In experiments on unstrained LiO (P63/mmc), the optical gap is 3.0 eV (powder, 295 K, UV/Vis diffuse reflectance). When hexagonal dilithium peroxide (P63/mmc) (biaxial ε∥ = +1.5%, (11-20) plane) is calculated with GLLB-SC, the computed minimum direct band gap is 4.333 eV.